As measured, In2S3 (R-3c) has a volume of 21.83 Å³/atom (diffraction). At the r2SCAN+D3(BJ) level, In2S3 (indium sulfide) (No. 36) shows an average volume per atom of 23.8 Å^3/atom.
According to rSCAN, Al3Sb2As (No. 63) has an average volume per atom of 21.6 Å^3/atom.
At the PET-MAD-S 1.6 (machine-learned potential) level, CsNaPo (No. 129) shows an average volume per atom of 42.5 Å^3/atom.
According to PET-OMAD-S (machine-learned potential), Ba2ZnPAs (No. 11) has an average volume per atom of 30.4 Å^3/atom.
At the SevenNet-0 (machine-learned potential) level, Fe5Co4Ni (No. 83) (remark: doubtful: it relaxed to a cell whose proportions differ from the given one's by over 8%) shows an average volume per atom of 11.5 Å^3/atom.
According to PBEsol, NaIrS2 (P-3m1) has an average volume per atom of 17.8 Å^3/atom.
When InPO4 (Cmcm) is measured, the volume is 11.75 Å³/atom (diffraction). At the PBEsol level, InPO4 (I-4) shows an average volume per atom of 17.4 Å^3/atom.
At the PET-OMat-S (machine-learned potential) level, MgTl2SiTe2Se2 (No. 5) shows an average volume per atom of 31.2 Å^3/atom.